Simulation summary

NaTaWS4 in Pmma (temperature: 300) was studied in Boltzmann equation in PET-MAD, on a structure that the potential relaxed and DFT didn't, where its direction-averaged lattice thermal conductivity at 300 K from the phonon BTE with a machine-learning interatomic potential equals 9.39 W/m-K, its lattice contribution to the thermal conductivity at 300 K, maximum over all directions (Boltzmann transport, machine-learnt potential) equals 13.87 W/m-K, its lattice contribution to the thermal conductivity at 300 K, minimized over direction (Boltzmann equation, ML interatomic potential) equals 0.87 W/m-K, its max-to-min anisotropy ratio of the phonon thermal conductivity at 300 K from BTE calculations with a machine-learned force field equals 15.99, its directionally averaged lattice thermal conductivity κL of the isotopically pure crystal at 300 K from the phonon BTE with an ML potential equals 9.61 W/m-K and its average phonon linewidth as a percentage of frequency at 300 K from a BTE calculation with a machine learning potential (MLP) equals 1.0 %.
Within HSE06, monoclinic Fe1 La2 Ni1 O6 in C2/m, No. 12 is found to have a calculated smallest direct gap of 1.34 eV.
hexagonal Ba1 Be2 Pt3 in P6/mmm, No. 191 was studied in r²SCAN, where its average volume per atom equals 16.3 A^3/atom.
orthorhombic NaAlF₄ (sodium aluminum tetrafluoride) in Pnc2, No. 30 was studied in r²SCAN, where its crystallographic density Dx equals 3.05 g/cm³, its E_compound − E_competing phases equals 23 meV/atom and its cohesive energy per atom equals 4.95 eV atom⁻¹.
Within r²SCAN, hexagonal Er1 In1 O3 in P6₃cm, No. 185 is found to have a ΔHf of -2.90 eV atom⁻¹.
Within r2SCAN+rVV10, monoclinic Bi13 I6 Ni4 in P2/m, No. 10 is found to have a plasma frequency spread Δωp (max − min) of 3.55 eV.
orthorhombic As1 Mo1 P1 in Cmc2₁, No. 36 was studied in r²SCAN, where its magnetic moment equals 0.00 Bohr magnetons per atom.
Within r²SCAN, Cu4Zn3Ga in Im-3m is found to have an average volume per atom of 12.6 A^3/atom.
tetragonal ordered Cs₀.₅Rb₀.₅N₃ in P4/mcc, No. 124 was studied in r²SCAN, where its G-modulus equals 8 GPa and its Young's modulus E equals 22 GPa.
Within r²SCAN, tetragonal SnS (stannous sulfide) in P4/nmm, No. 129 is found to have an electronic part of the relative permittivity (εel) of 13.16. In experiments on SnS (Pnma), the electronic permittivity is 14 (single crystal, along c, 300 K, oscillator fit to polarised far-infrared reflectivity).
NaInO2 in Fd-3m was studied in r²SCAN, where its average volume per atom equals 12.3 A^3/atom.
Within HSE06, Ag2CO3 in P21/m is found to have a calculated smallest direct gap of 2.67 eV.